CaHfO2F2 (space group R3m) by PBE => cell volume per atom 12.6 Å^3/atom
ordered Sn0.5Ge0.5O (space group Cmc21) by vdW-DF-cx => cell volume per atom 15.9 Å^3/atom
PdMn2 (space group P-3m1) by PET-OMat-S (machine-learned potential) (remark: not the ground state) => cell volume per atom 14.6 Å^3/atom
Pb2SnTiO6 (space group Imm2) by MACE-MPA-0 (machine-learned potential) => cell volume per atom 13.6 Å^3/atom
4H-silicon carbide, +1.5% isotropic strain within the (0001) plane by MEAM (force field) => cell volume per atom 10.6 Å^3/atom; vs measured: unstrained SiC (R3m): volume 10.33 Å³/atom (diffraction)
LiLaMo2O8 (space group I-4), external pressure of 4 GPa by PBE => cell volume per atom 13.0 Å^3/atom
tetragonal lead titanate (space group P4mm) by r2SCAN => cell volume per atom 13.0 Å^3/atom; vs measured: volume 12.66 Å³/atom (90 K, diffraction)
IrSn4 (space group Ccce), -0.75% biaxial strain in the (001) plane by MACE-MPA-0 (machine-learned potential) => cell volume per atom 23.4 Å^3/atom; vs measured: unstrained IrSn4 (I41/acd): volume 22.66 Å³/atom (diffraction)
Mg3SnO (space group Pm-3m) by r2SCAN+rVV10 => cell volume per atom 16.3 Å^3/atom
Hf2Nb3C5 (space group R-3m) by r2SCAN => cell volume per atom 11.7 Å^3/atom
SrCaTiMnO6 (space group Pmmm) by MACE-MPA-0 (machine-learned potential) => cell volume per atom 11.6 Å^3/atom
RbInZr2O6 (space group I-42m), external pressure of 4 GPa by LDA => cell volume per atom 12.6 Å^3/atom
AlB2N3 (space group P63mc) by LDA => cell volume per atom 7.3 Å^3/atom
Pt3Cd3In2 (space group Pmm2) by PBEsol => cell volume per atom 18.0 Å^3/atom
LaGaGe (space group P-6m2) by PBE => cell volume per atom 23.6 Å^3/atom
Cu3NbSe3S (space group R3m), +1% isotropic strain within the (11-20) plane by r2SCAN => cell volume per atom 22.5 Å^3/atom
Al7P4As3 (space group R3m), ordered R3m structure with 14% unlike-atom pairs by PBE => cell volume per atom 22.0 Å^3/atom
HfSn3Se8 (space group P1) by PBE => cell volume per atom 26.7 Å^3/atom
wurtzite gallium antimonide (space group P63mc), -1% [11-20] uniaxial strain by SevenNet-0 (machine-learned potential) => cell volume per atom 29.9 Å^3/atom
Ta2Si3C3Sn2 (space group R3m) by LDA => cell volume per atom 14.8 Å^3/atom
YLuSi2O7 (space group C2/m) by PBE => cell volume per atom 13.0 Å^3/atom
Fe3CoB4 (space group Pm), -1% [001] uniaxial strain by PBE => cell volume per atom 7.9 Å^3/atom
WMo3Se8 (space group Imm2) by optB88-vdW => cell volume per atom 21.5 Å^3/atom
ScCdInO4 (space group Imma), -3% [100] uniaxial strain by MACE-MPA-0 (machine-learned potential) => cell volume per atom 13.8 Å^3/atom
Sc2InGaN4 (space group Pmm2) by LDA => cell volume per atom 10.9 Å^3/atom
PtSeTe (space group P3m1) by r2SCAN+D3(BJ) => cell volume per atom 22.4 Å^3/atom
ordered WSe1.5S0.5 (space group Cm) by r2SCAN+rVV10 => cell volume per atom 20.1 Å^3/atom
GeSiN2O (space group Cm), -0.5% [100] uniaxial strain by PBE => cell volume per atom 13.0 Å^3/atom
MgSnP2C2 (space group Pmm2) by LDA (remark: doubtful: it relaxed to a cell whose proportions differ from the given one's by over 8%) => cell volume per atom 18.0 Å^3/atom
Sn2SiC (space group R3m), at 2 GPa by rev-vdW-DF2 => cell volume per atom 19.7 Å^3/atom
Ga2Al2PAs3 (space group P-4m2) by GFN1-xTB (tight binding) => cell volume per atom 22.6 Å^3/atom
PbHfO2S (space group P4/mmm), external pressure of 12 GPa by PBE => cell volume per atom 16.2 Å^3/atom